DFT results

Crystal, Space group, Theory, V/N [Å³ per atom], experiment
Zr₃HgN, Pm3̄m, PBEsol, 17.6, -
Bi₂SeS₂, P3̄m1, r2SCAN+rVV10, 27.5, -
LaSnH, P4/nmm, r2SCAN, 24.2, -
KScS2, R-3m, r2SCAN, 23.1, "volume = 22.76 Å³/atom (292 K, diffraction)"
MgRhAs, F4̄3m, r2SCAN, 17.5, -
InGeP, Imm2, r2SCAN, 25.0, -
Zn2Sn2SbP3, Pmm2, r2SCAN+rVV10, 24.3, -
CuTe₂I, P2₁/c, r2SCAN+rVV10, 31.3, volume = 30.99 Å³/atom (diffraction)
BaBi2, Fd-3m, r2SCAN, 36.6, -
Ba2AcTaO6, R3, HSE06, 17.5, -
PtO₂, Pnma, r2SCAN, 11.8, -
Rb₂HfBr₆, P3̄m1, r2SCAN+rVV10, 32.5, -
CaDyS₂, Fd3̄m, r2SCAN, 21.7, -
BiCl₃, R3̄, r2SCAN+D4, 31.7, BiCl3 (Pna21): volume = 27.58 Å³/atom (diffraction)
K₂BiCuCl₆, R3, r2SCAN+rVV10, 28.4, -
Li₅AuN₂, P6/mmm, r2SCAN, 11.3, -